First-principles data

rhombohedral lanthanum molybdenum oxide La6MoO12 [R-3] was studied in LAK, where its theoretical bandgap equals 2.84 eV.
Cd3HgSeTe3 [Amm2] (on the lattice of Pb3HgSeTe3) was studied in GGA-PBEsol, where its theoretical bandgap equals 0.00 eV.
monoclinic magnesium metavanadate [C2/m] was studied in HSE, where its theoretical bandgap equals 4.26 eV.
AgTl2AlF6 [Fm-3m] was studied in AM05, where its theoretical bandgap equals 3.07 eV.
Within r2SCAN+rVV10+SOC, monoclinic InPbI2Br [Cm] is found to have a theoretical bandgap of 1.31 eV.
monoclinic ordered In0.75Al0.25As0.75Sb0.25 [Pm] was studied in B1WC, where its theoretical bandgap equals 0.28 eV.
Within HSE, orthorhombic Cu2ZnGeS2Se2 [Fmm2] is found to have a theoretical bandgap of 1.20 eV. Experiment gives Cu2ZnGeS2Se2 (alloy, I-4) a band gap of 1.69 eV (film, external quantum efficiency edge).
monoclinic ordered Mg0.5Zn0.5S0.25Te0.5Se0.25 [Pm] was studied in HSE, where its theoretical bandgap equals 2.12 eV.
Within HISS, rhombohedral K3SbSe3 [R3m] (cell parameters taken from K3SbTe3) is found to have a theoretical bandgap of 3.15 eV.
Within BEEF-vdW, hexagonal titanium aluminum nitride Ti2AlN [P63/mmc] is found to have a theoretical bandgap of 0.00 eV. In experiments on it, the band gap is 0 eV (MAX phase, a metal, no gap).
YSH [P-6m2] (-1.6% biaxial strain in the (11-20) plane) was studied in DD-r2SCANH, where its theoretical bandgap equals 2.70 eV.
ScWO4 [Cmmm] was studied in TPSS, where its theoretical bandgap equals 0.00 eV.
Within B3PW91, rhombohedral ordered In0.75Ga0.25Se0.75S0.25 [R3m] (P = 3 GPa) is found to have a theoretical bandgap of 1.53 eV.
Within r2SCANh, orthorhombic zinc metagermanate [Amm2] (+2.4% strain along [010], no Poisson relaxation) is found to have a theoretical bandgap of 2.96 eV.
Within EV93, rhombohedral yttrium rubidium oxide YRbO2 [R-3m] is found to have a theoretical bandgap of 1.20 eV.
rhombohedral Rb2K2BeAsP [R3m] was studied in HSE, where its theoretical bandgap equals 1.49 eV.